{"compound": "Pb4SnSe5", "space_group": "I4/mmm, No. 139", "system": "(1 0 0) slab, film 4.3 angstroms in thickness", "method": "r2SCAN+rVV10", "valence band maximum below the vacuum level [eV]": 4.8}
{"compound": "InGaAlSb2As", "space_group": "Pm, No. 6", "method": "PBE", "remark": "doubtful: it includes the strain energy of another functional's geometry", "enthalpy of formation [eV per atom]": -0.2}
{"compound": "In4NP2As", "space_group": "R3m, No. 160", "method": "PBEsol", "computed band gap [eV]": 0.0}
{"compound": "NbW6", "space_group": "Fmmm, No. 69", "method": "AM05", "average volume per atom [Å³ per atom]": 16}
{"compound": "Bi2O2BrCl", "space_group": "Imma, No. 74", "system": "Cd atom occupying a Bi lattice site (site 2 of 2), 1/8 substitution", "method": "SevenNet-0+D3(BJ) (machine-learned potential)", "substitution energy [eV]": 1.4}
{"compound": "orthorhombic MgSiN2", "space_group": "Pna21", "system": "(010) surface, 16.2 Å film", "method": "LAK", "remark": "doubtful: it includes the strain energy of another functional's geometry", "surface energy per unit area [J/m²]": 2.1}
{"compound": "TiC", "space_group": "P63/mmc", "system": "(0001) surface, 8.6 Å film", "method": "rVV10", "valence band maximum below the vacuum level [eV]": 4.7}
{"compound": "HfSSe", "space_group": "Pm, No. 6", "system": "neutral native Hf interstitial, 24-atom cell, μi = μi(pure element)", "method": "PBE+D3(BJ)", "remark": "doubtful", "energy of formation [eV]": -1.6}
{"compound": "CaSrO4", "space_group": "I422, No. 97", "method": "PBE0@PBE", "computed band gap [eV]": 5.7}
{"compound": "Ti2ZrCN2", "space_group": "I4mm, No. 107", "system": "(1 1 0) slab, film 6.6 angstroms in thickness", "method": "PBEsol", "surface energy per unit area [J/m²]": 1.5}
{"compound": "Cr2TaNbO8", "space_group": "Imm2, No. 44", "method": "PBE+rVV10L+U", "remark": "doubtful", "average electron effective mass [m₀]": 1.57}
{"compound": "NbW2Mo2", "space_group": "Fmmm, No. 69", "method": "PW91", "Fermi-level density of states [states/eV per atom]": 0.486}
{"compound": "BiSbTe3", "space_group": "R3m, No. 160", "system": "sheet, thickness 1 layer", "method": "LDA", "E_vac − E_CBM [eV]": 4.3}
{"compound": "HfSnS4", "space_group": "Imma", "method": "r2SCAN", "a-axis lattice constant [Å]": 7.348, "b-axis lattice constant [Å]": 7.302, "length of lattice vector c [Å]": 10.50, "volumetric mass density [g/cc]": 5.016, "mean NN distance [Å]": 2.550, "mean Hf–neighbor distance (6 nearest neighbors) [Å]": 2.556}
{"compound": "Sn3SSe5", "space_group": "R3", "method": "PBE+D3(BJ)", "computed band gap [eV]": 0.5, "lab value": "Sn3SSe5 (alloy, P-3m1): optical gap = 1.41 eV (300 K, piezoreflectance)"}
{"compound": "BN", "space_group": "P-6m2", "system": "sheet, 3 layers", "method": "HSE06", "computed band gap [eV]": 5.8, "lab value": "BN (P-6m2): optical gap = 5.83 eV (film, 1 layer, UV-vis absorption)"}
{"compound": "Cs2Pb2BrCl5", "space_group": "I4/mmm, No. 139", "method": "PBEsol", "enthalpy of formation [eV per atom]": -1.5}
{"compound": "ferroelectric LiTaO3", "space_group": "R3c", "system": "(11-20) surface, 5.1 Å film", "method": "PBE", "valence band maximum below the vacuum level [eV]": 6.3}
{"compound": "BeAlB", "space_group": "F-43m", "method": "r2SCAN", "electronic DOS in a window of about ±0.2 eV centered on the Fermi energy [states/eV per atom]": 0.016}
{"compound": "In4Te2SeS", "system": "sheet", "method": "r2SCAN", "enthalpy of formation [eV per atom]": -0.6}
{"compound": "Zr2CN", "space_group": "P4/mmm, No. 123", "system": "(1 1 0) slab, film 6.9 angstroms in thickness", "method": "r2SCAN", "surface energy per unit area [J/m²]": 1.6}
{"compound": "Hf2Ga", "space_group": "I4/mcm, No. 140", "system": "(1 0 1) slab, film 4.2 angstroms in thickness", "method": "PBEsol", "remark": "doubtful: it includes the strain energy of another functional's geometry", "surface energy per unit area [J/m²]": 2.0}
{"compound": "Mg2Zn4S3Te3", "space_group": "Cm, No. 8", "method": "r2SCAN", "a-axis lattice constant [Å]": 7.176, "b-axis lattice constant [Å]": 12.43, "length of lattice vector c [Å]": 6.781, "volumetric mass density [g/cc]": 4.331, "mean NN distance [Å]": 2.448, "conventional-cell β [°]": 90.15}
{"compound": "AgLi5AlSn", "space_group": "R3m, No. 160", "system": "In atom occupying an Ag lattice site, 1/4 substitution", "method": "PBEsol", "a-axis lattice constant [Å]": 4.585, "length of lattice vector c [Å]": 22.51, "⟨dNN⟩ (dopant site, 14-fold coordination) [Å]": 3.043, "volume change per atom [%]": 1.635}